Computed values

formula & symmetry & system & functional & result & measured \\
\hline
distorted rutile CrF2 & P21/c & - & PBE+U & V/N 13.9 A^3/atom & volume 12.96 Å³/atom (diffraction) \\
Ga2MnNaAs & P4/nmm, #129 & - & PBE & highest magnetic moment on any atom 3.40 μ_B; μ_0M 0.00 T; spin polarization ratio at the Fermi energy (absolute value) 0.0 %; energy advantage of parallel spin alignment over the best alternative arrangement -294 meV per magnetic atom & - \\
Be4WHfC4 & P63/mmc, #194 & - & r2SCAN & V/N 8.6 A^3/atom & - \\
MnPdC2N2 & R-3m, #166 & - & r2SCAN & highest magnetic moment on any atom 4.05 μ_B; μ_0M 0.00 T; spin polarization ratio at the Fermi energy (absolute value) 0.0 %; energy advantage of parallel spin alignment over the best alternative arrangement -57 meV per magnetic atom & - \\
CaNi2P2 & I4/mmm & - & r2SCAN+rVV10 & theoretical bandgap energy 0.00 eV & - \\
Ir7Dy4Sb6 & Im-3m, #229 & - & PBE & crystal density 13.32 g cm⁻³; formation energy with respect to competing phases 51 meV/atom; electronic density of states at the Fermi level N(E_F) 0.39 per eV per atom & - \\
SnFeY2O7 & C2/m, #12 & double counting: following, kelvin: 1200 & PBEsol+DMFT at 1200 K & magnetic-ion contribution to the states at the poorer edge of the DMFT gap (0 if there is no gap or a wide band sets it) 4 % & - \\
GaMnLa2O6 & C2/m, #12 & - & r2SCAN & theoretical bandgap energy 1.10 eV & - \\